According to r²SCAN+U, orthorhombic copper metasilicate (Pnma) has a maximum local magnetic moment of 0.72 μB, a magnetization of 0.00 T and an energy gain of the FM state over the most stable alternative spin configuration of -16 meV per magnetic atom.

When HgF2 (Fm-3m) is measured, the volume is 14.17 Å³/atom (diffraction). At the r2SCAN meta-GGA level, cubic mercuric fluoride shows a volume per atom of 14.2 Å³ per atom.

According to DD-r²SCANH with spin-orbit coupling, monoclinic MoVKO6 (Cm) has a calculated electronic band gap of 4.91 eV.

According to r²SCAN+U, tetragonal VBO4 (I-4) has a total magnetic moment per atom of 0.00 μ_B/atom.